Calculations on NaCr5Se8 (C2/m) with r²SCAN yield an E$_{form}$ of -0.9 eV/atom.
With the free ion's multiplets, we obtain for NaEuO2 (R-3m) a μ$_{eff}$ (free f ion, 300 K) of 3.1 μ_B.
Calculations on barium zirconium selenide (Cmcm, No. 63) with r²SCAN+rVV10 yield a total magnetic moment per atom of 0.0 μ_B/atom.
Calculations on Ag$_3$VS$_4$ (P-43m, No. 215) with G0W0 with the Bethe-Salpeter equation (from r²SCAN) yield a lowest direct excitonic transition energy from G₀W₀ and the Bethe–Salpeter equation of 1.49 eV and a calculated excitonic binding energy entering the optical bandgap of 0.51 eV.
Calculations on Pt$_3$BrCl$_5$ (P1, No. 1) with r²SCAN+rVV10 yield an atomic volume of 23 Å3/atom.
With r²SCAN's bands with HSE06's correction to the gap (without spin-orbit coupling), we obtain for K2CuP (Cmcm) (temperature: 300, doping: 20) a calculated bandgap used in the calculation (negative if the bands overlap) of 1.90 eV.
With r²SCAN with independent particles and HSE06's gap, at long wavelengths, we obtain for Lu$_4$BiO$_4$Br (Imma, No. 74) (gap: HSE06, wavelength: 589, thickness: 500) an index of refraction n(λ → ∞) at the independent-particle level of 2.69 and a long-wavelength birefringence in the independent-particle approximation of 0.434.
With HSE06 with spin-orbit coupling, we obtain for Ta$_2$I$_7$Br (Cm, No. 8) a calculated energy gap of 0.9 eV.
With r²SCAN, we obtain for LaMgAg$_2$ (R-3m, No. 166) an atomic volume of 24 Å3/atom.
With r²SCAN, we obtain for AlSeI (Pmn21) a crystal density of 3.87 g/cm^3 and a cohesive energy of the solid of 3.37 eV/atom. Experiment gives AlSeI (monoclinic, P21/m) a density of 3.3 g/cm³.
With GGA-PBE, we obtain for Lu$_2$NiOs$_3$ (R-3m, No. 166) an atomic volume of 17 Å3/atom.
Calculations on AlPO4 (Cc) with GGA-PBE yield an E$_{form}$ of -2.6 eV/atom. In experiments on AlPO4 (phase not stated), the formation enthalpy is -1733.8 kJ/mol (single crystal, 298 K).
Calculations on RbIrTcF$_6$ (F-43m, No. 216) (transition: Néel) with r²SCAN fit to orders, mean field yield a Néel temperature in the mean-field approximation from a fit to the energies of magnetic configurations of 105 K.
Calculations on Li$_2$MgS$_2$ (P-3m1, No. 164) with r²SCANh yield a calculated energy gap of 4.5 eV.
Calculations on CdSnSBr$_2$ (Cmcm, No. 63) with G₀W₀@r²SCAN yield a calculated direct–fundamental quasiparticle gap difference (G₀W₀, electron–hole interaction neglected) of 0.09 eV.
Calculations on LaTcGe (P4/nmm, No. 129) with r²SCAN yield an atomic volume of 23 Å3/atom.
Calculations on RbCrCl3 (P21/c) with r²SCAN+rVV10 yield a crystal density of 3.16 g/cm^3 and a cohesive energy of the solid of 3.54 eV/atom.
Calculations on LiThIrSn (F-43m) with r²SCAN yield an E$_{form}$ of -0.7 eV/atom.
With r²SCAN+U, we obtain for Sr2FeO3F (P4/mmm) a crystal density of 4.96 g/cm^3 and an energy above the convex hull of competing phases of 76 meV/atom.
With r²SCAN+U, we obtain for Mn$_2$V$_4$O$_{13}$ (C2, No. 5) a calculated energy gap of 2.2 eV.
With r²SCAN, we obtain for RbLu$_2$F$_7$ (C2/c, No. 15) a total magnetic moment per atom of 0.0 μ_B/atom.
Calculations on lead aluminate (Amm2, No. 38) with GGA-PBE yield a total magnetic moment per atom of 0.0 μ_B/atom.
Calculations on CaCoO$_2$ (I-42d, No. 122) with r²SCAN+U yield an atomic volume of 13 Å3/atom.
With GGA-PBE, we obtain for hexagonal zinc indium sulfide (P6$_3$mc, No. 186) an atomic volume of 24 Å3/atom. When it is measured, the volume is 22.63 Å³/atom (diffraction).
With HSE, we obtain for cubic elpasolite Cs2NaLaBr6 (Fm-3m) an E$_{form}$ of -2.0 eV/atom.
Calculations on Cs$_2$NaAcI$_6$ (P2$_1$/c, No. 14) with HSE yield a calculated energy gap of 5.0 eV.
Calculations on NpBe$_2$Si$_2$ (C2/m, No. 12) with r²SCAN yield an atomic volume of 15 Å3/atom.
With r²SCAN+U, we obtain for molybdenum pentoxide (C2/c, No. 15) a total magnetic moment per atom of 0.0 μ_B/atom.
With r²SCAN, we obtain for NaLuMnSc$_2$F$_{12}$ (P1, No. 1) a calculated minimum vertical gap between the valence and conduction bands of 4.40 eV.
Calculations on Si$_2$O$_3$(SO$_4$) (C2, No. 5) with r²SCAN0 yield a calculated energy gap of 9.1 eV.
With r²SCAN+rVV10, we obtain for Sr(OH)F·2H$_2$O (Cmc2$_1$, No. 36) a calculated minimum vertical gap between the valence and conduction bands of 5.93 eV.
Calculations on yttrium chromate(VI) (C2, No. 5) with r²SCAN+U yield an E$_{form}$ of -2.4 eV/atom.